| Formula | Space group | experiment | Method | Remark | Volume [Å³ per atom] |
|---|---|---|---|---|---|
| MnP-type ZrTe | - | volume 24.20 Å³/atom (293 K, diffraction) | optB86b-vdW | - | 24 |
| EuMg2Bi2 | P-3m1 | volume 30.90 Å³/atom (173 K, diffraction) | MACE-MPA-0 (machine-learned potential) | - | 31 |
| InGaZnO4 | R3m | - | GGA-PBEsol | - | 12 |
| MnCr2O4 | I4_1md | MnCr2O4 (Fd-3m): volume 10.72 Å³/atom (diffraction) | PET-OMat-S (machine-learned potential) | doubtful | 11 |